rhombohedral LaGaO$_{3}$ (R-3c, no. 167) by r2SCANh → calculated bandgap 5.35 eV [measured: LaGaO3 (Pnma): band gap = 4.4 eV]
Be$_{2}$Ge$_{2}$P$_{3}$Sb (C2, no. 5) by PET-MAD-S 1.6 (machine-learned potential) → lowest optical phonon frequency at Γ (imaginary shown as negative) 111.3 cm-1
Sr2ZrPt3Sb4 (P-4m2), -1.2% biaxial strain in the (001) plane by PBEsol → near-Fermi-level density of states (DOS, window half-width ≈ 0.2 eV) 0.452 states/eV per atom, E(ε) − E(0) 2.155 meV atom⁻¹, average in-plane stress (tensile positive) -1.219 GPa
BiTe (F-43m, no. 216) by rSCAN → V/N 46.6 Å3/atom [measured: BiTe (P-3m1): volume = 33.94 Å³/atom (diffraction)]
Ge$_{4}$Si$_{7}$C (P3m1, no. 156), under biaxial strain of +1.5% in the (0001) plane by r2SCAN → a 3.847 Å, lattice parameter c 18.55 Å, D$_{calc}$ 3.487 g/cc, mean nearest-neighbour (NN) spacing 2.296 Å, minimum distance from C to its nearest neighbors 2.014 Å, distance from carbon to the furthest atom in its first coordination sphere 2.287 Å
Zr$_{3}$PdNiCuAl$_{3}$ (P-6, no. 174) by PBEsol (remark: without LO-TO splitting) → highest phonon wavenumber at q = 0 (without LO–TO splitting) 344 cm-1
Ga$_{2}$Au$_{2}$Sn (P3m1, no. 156) by PBEsol → near-Fermi-level density of states (DOS, window half-width ≈ 0.2 eV) 0.405 states/eV per atom
Ga$_{4}$NP$_{2}$Sb (Pmm2, no. 25) by PBEsol → ΔH$_{f}$ -0.14 eV/atom
Pb$_{4}$Cd$_{2}$Se$_{5}$Te (P-3m1, no. 164) by HSE06 → calculated smallest direct gap 0.895 eV, directionally averaged hole effective mass (harmonic mean) 0.223 m_e, Hill shear modulus 24.90 GPa, Hill-averaged Young's modulus 64.72 GPa, C$_{11}$ 84.07 GPa, C$_{12}$ 37.79 GPa
Sc$_{3}$Au$_{2}$Al$_{4}$ (C2/m, no. 12), at the lattice parameters of Sc$_{3}$Au$_{2}$Ga$_{4}$ by r2SCAN → near-Fermi-level density of states (DOS, window half-width ≈ 0.2 eV) 0.481 states/eV per atom
Ga$_{2}$AlP$_{2}$As (I4/mmm, no. 139), at the lattice parameters of In$_{2}$AlP$_{2}$As by BEEF-vdW → near-Fermi-level density of states (DOS, window half-width ≈ 0.2 eV) 0.614 states/eV per atom
Cs$_{3}$MnCl$_{5}$ (I4/mcm, no. 140) by r2SCAN → ΔH$_{f}$ -2.11 eV/atom
C$_{8}$H$_{12}$Cl$_{4}$N$_{4}$O$_{2}$V$_{2}$ (P-1, no. 2), pressure: 2 GPa by HSE06+D3 → V/N 11.7 Å3/atom [measured: C8H12Cl4N4O2V2 (P-1) at ambient pressure: volume = 13.76 Å³/atom (120 K, diffraction)]
Ag$_{3}$Cu$_{3}$Sn$_{2}$ (R3m, no. 160), pressure: 3 GPa by LDA → near-Fermi-level density of states (DOS, window half-width ≈ 0.2 eV) 0.218 states/eV per atom
NiSiP$_{2}$ (P-4m2, no. 115), under biaxial strain of +1% in the (001) plane by PBEsol → V/N 16.6 Å3/atom
BaCoC$_{2}$O$_{6}$ (R-3m, no. 166), AFM stacking of FM (10-10) layers by r2SCAN → V/N 12.2 Å3/atom
Mn4Si7 (P-4c2), +1.6% uniaxial strain along [001] by PBEsol → V/N 11.7 Å3/atom [measured: unstrained Mn4Si7 (P-4c2): volume = 12.16 Å³/atom (diffraction)]
ilmenite CdSnO3 (R-3), -1.2% uniaxial strain along [1-100] by r2SCAN (remark: doubtful) → directionally averaged hole effective mass (harmonic mean) 2.624 m_e
Li2Al2SeS3 (P1), P1 order with 58% unlike pairs by HSE06 → V/N 20.4 Å3/atom
Pb$_{3}$SnSe$_{4}$ (C2/m, no. 12), pressure: 1 GPa by HSE06 → calculated bandgap 0.40 eV
TaMoRuCo$_{4}$Rh (Amm2, no. 38), uniaxial strain ε = +3% along [100] by MACE-MPA-0 (machine-learned potential) → E(ε) − E(0) 11.87 meV atom⁻¹, applied uniaxial stress (σ > 0 for tension) 9.652 GPa
Mg$_{2}$LuTaO$_{6}$ (R3, no. 146) by r2SCAN → C$_{33}$ 254.4 GPa, C$_{44}$ 90.63 GPa, ν (Hill average) 0.268, longitudinal wave velocity of the polycrystalline aggregate 6.221 km s⁻¹, shear sound speed (polycrystalline) 3.504 km s⁻¹, Debye temperature from elastic constants 515.0 K
Y$_{3}$RhAgPdGa$_{3}$ (P-6, no. 174), uniaxial strain ε = -0.75% along [11-20] by PBEsol → calculated bandgap 0.00 eV
Mn$_{7}$Pd$_{9}$ (I4/mmm, no. 139) by r2SCAN → ΔH$_{f}$ -0.54 eV/atom